| Crystal | Symmetry | Case | experimental value | Theory | Remark | Highest-frequency Γ mode without LO–TO splitting [1/cm] |
|---|---|---|---|---|---|---|
| MgHgO2 | R-3m | - | - | LDA | without LO-TO splitting | 682 |
| rock-salt ScN | - | - | ScN (Fm-3m): highest zone-centre phonon 340.7 cm⁻¹ (film, spectroscopic ellipsometry) | optB88-vdW | without LO-TO splitting | 283 |
| K2ZrRuO6 | Fm-3m, #225 | - | - | PBEsol | without LO-TO splitting | 829 |
| TlNbO4 | Pnc2 | on the lattice of InNbO4 | - | PBEsol | without LO-TO splitting | 834 |
| MgB2SeS3 | Cm, #8 | - | - | PET-OMat-S+D3(BJ) (machine-learned potential) | without LO-TO splitting | 769 |
| Ca2Mg3Pd2 | C2/m | - | - | PBEsol | without LO-TO splitting | 274 |
| InGa2AlAs4 | Pmm2, #25 | +1.6% biaxial strain in the (001) plane, other dimensions held | - | HSE06 | without LO-TO splitting | 362 |
| 9R-BaRuO3 | - | +0.8% uniaxial strain along [0001] | unstrained BaRuO3 (9-layer polytype, R-3m): highest zone-centre phonon 625 cm⁻¹ (single crystal, 300 K, Raman scattering) | PBEsol | without LO-TO splitting | 660 |
| Ba2CaSnTe4 | P2/m, #10 | - | - | SevenNet-l3i5 (machine-learned potential) | without LO-TO splitting | 146 |
| Ag4SiGeTe6 | Cm, #8 | - | - | PBEsol | without LO-TO splitting | 345 |
| K2TlCl3 | Immm, #71 | +1.5% biaxial strain in the (100) plane, other dimensions held | - | r2SCAN | without LO-TO splitting | 139 |
| AuAlS2 | C2, #5 | - | - | PBEsol | without LO-TO splitting | 454 |
| HfCuGe | P63/mmc, #194 | - | - | HSE06 | without LO-TO splitting | 275 |
| PtV2S4Se2 | C2/m, #12 | - | - | r2SCAN+D3(BJ) | without LO-TO splitting | 412 |
| CsRbSe | P42/mmc, #131 | - | - | HSE06 | without LO-TO splitting | 105 |
| ordered Hg0.5Mg0.5Se | Pmc21, #26 | +2.4% biaxial strain in the (001) plane | - | PET-OMAD-S+D3(BJ) (machine-learned potential) | without LO-TO splitting | 282 |
| Mn3Sn | Fm-3m | - | - | PBEsol | not the ground state; without LO-TO splitting | 258 |
| B2 TiRu | - | -4.5% uniaxial strain along [111] | - | LDA | without LO-TO splitting | 272 |
| Ba4Zr3PbO12 | Im-3m, #229 | +0.8% uniaxial strain along [111] | - | SevenNet-l3i5 (machine-learned potential) | without LO-TO splitting | 731 |
| Zr2N2O | I4/mmm, #139 | - | - | HSE06 | without LO-TO splitting | 758 |
| BaCa2SeO6 | R-3, #148 | +2% biaxial strain in the (0001) plane | - | r2SCAN | without LO-TO splitting | 662 |
| Ag2CuAsS4 | I-4, #82 | - | - | PET-OMAD-S (machine-learned potential) | without LO-TO splitting | 337 |
| GdSnN | P4/nmm, #129 | at 1 GPa | - | r2SCAN | without LO-TO splitting | 533 |
| OsTlOCl4 | C2/m, #12 | - | - | rVV10 | without LO-TO splitting | 734 |